formula	symmetry	method	V/N [Å3/atom]	lab value
monoclinic Al$_{4}$BN$_{2}$As$_{3}$	Cm	PBEsol	15.6	-
monoclinic ZrNbO$_{4}$F	C2/m	r²SCAN	17.4	-
orthorhombic ZrCoGe	Pnma	PET-OMat-S (machine-learned potential)	15.6	-
HfCu4Zn4	I4/mmm	r²SCAN	13.7	-
NaMnCl3	R-3	HSE06	23.8	volume = 23.36 Å³/atom (diffraction)
monoclinic Sb$_{2}$STe$_{2}$	P2/m	HSE06+D3	29.8	-
trigonal RbSnInCl$_{6}$	P312	PET-OMAD-S (machine-learned potential)	33.2	-
monoclinic La$_{5}$ScAs$_{2}$S	Cm	r²SCAN	29.2	-
orthorhombic YIrGa	Pnma	r2SCAN+SOC	18.9	-
monoclinic In$_{3}$Ga$_{3}$P$_{4}$Sb$_{2}$	Cm	r²SCAN	25.6	-
tetragonal Ti$_{4}$NiPt	P4/mmm	AM05	14.9	-
monoclinic Bi$_{4}$STe$_{2}$Se$_{3}$	Cm	rev-vdW-DF2	30.4	-
orthorhombic Ta$_{4}$NbW$_{5}$	Cmmm	PBEsol	16.5	-
orthorhombic MoCoNi$_{2}$Si$_{5}$	Imm2	PBEsol	13.3	-
TaPt3	Pmmn	r²SCAN	15.6	volume = 15.39 Å³/atom (diffraction)
Mn2CuAs2O8	P-1	r²SCAN	12.6	-